Calculated properties

According to hybrid DFT (HSE06), intermetallic WRh$_2$Al (P4/mmm) (remark: without LO-TO splitting) has an ω$_{max}$(Γ) of 355 cm^-1.

According to r²SCAN+D3(BJ), C$_4$H$_3$N$_3$ (Pc) (remark: doubtful) has a lattice parameter b of 3.651 Å. When C4H3N3 (Pc) is measured, a = 5.723, b = 3.696, c = 10.244 Å (158 K, on the paper's own axes).

According to DFT-LDA, TiMnTe8 (P422) (remark: doubtful) has a spin polarisation near the Fermi level of 31.54 %.

According to DFT (PBEsol), intermetallic PtFeNi$_4$ (Pmmm) has a total magnetic moment per atom of 0.92 Bohr magnetons per atom.

According to hybrid DFT (HSE06), Tl2AgSb (Amm2) (at 0.5 GPa) has a calculated E$_{gap}$ of 0.00 eV.

At the DFT (PBEsol) level, SnSi$_7$ (tin silicide) (P-4m2) (remark: without LO-TO splitting) shows an ω$_{max}$(Γ) of 485 cm^-1.

At the DFT-LDA level, C$_{18}$H$_{10}$F$_3$NO$_6$S$_4$ (P-1) (at 1 GPa) (remark: doubtful) shows a m$_h$* (harmonic average over directions) of 6.736 m_0.

At the BEEF-vdW level, ZrVNi$_2$Ge$_4$ (zirconium vanadium nickel germanide) (P4mm) (on the lattice of ZrTiNi2Ge4) shows a total magnetic moment per atom of 0.15 Bohr magnetons per atom.

At the HSE06+D3 level, C$_6$H$_4$Se$_4$ (P2$_1$/c) shows a calculated E$_{gap}$ of 2.02 eV.

At the DFT (r2SCAN) level, CdSnSSe (Pmm2) (at 8 GPa) shows a calculated E$_{gap}$ of 0.00 eV.

According to PET-MAD-S 1.6 (machine-learned potential), NbS (niobium sulfide) (P6$_3$/mmc) (started as wurtzite) has an atomic volume of 18.7 Å³ per atom. Measurements on NbS (P-6m2) find a volume of 15.55 Å³/atom (diffraction).

According to MS0, As$_4$Se$_3$ (R-3m) has a calculated E$_{gap}$ of 0.00 eV.